DFT results

[r²SCANh] MgIn7V7O28(SO4) in #1: volume per atom = 13.2 A^3/atom
[r2SCAN meta-GGA] Li9Ir8Al19 in P-31m: shear modulus μ = 70 GPa, elastic modulus (E) = 179 GPa
[r²SCAN+rVV10] Cu17S8 in #3: D_calc = 6.26 g cm⁻³, formation energy with respect to competing phases = 93 meV atom⁻¹, cohesive energy E_c = 3.91 eV per atom, density of states at the Fermi level = 0.10 per eV per atom
[r²SCAN, from the Fermi surface] Ta2ReFeAl2 in #63: average plasma frequency = 3.08 eV
[r2SCAN meta-GGA] Ba3PO2N2H in C2/c: formation energy = -1.80 eV per atom
[r2SCAN meta-GGA] Sr2FeWO6 in P21/c: formation energy = -2.67 eV per atom
[r2SCAN meta-GGA] Pt4Sc3InO14 in #166: net magnetic moment μ = 0.00 μ_B/atom
[r²SCAN+rVV10] Sr4PaN4 in C2/m: formation energy = -1.22 eV per atom
[r2SCAN meta-GGA] Ag2ZnSiO4 in Pc: volume per atom = 13.0 A^3/atom; vs expt.: volume = 12.98 Å³/atom (diffraction)
[r²SCAN+rVV10] Cs2Sc9Te12 in P-31m: D_calc = 5.04 g cm⁻³, formation energy with respect to competing phases = 13 meV atom⁻¹, cohesive energy E_c = 4.46 eV per atom, density of states at the Fermi level = 0.24 per eV per atom
[r2SCAN meta-GGA] TaMnSi in Pnma: net magnetic moment μ = 0.69 μ_B/atom
[r2SCAN meta-GGA] HfGa2Al(101) slab in #119: specific surface energy = 1.52 J/m2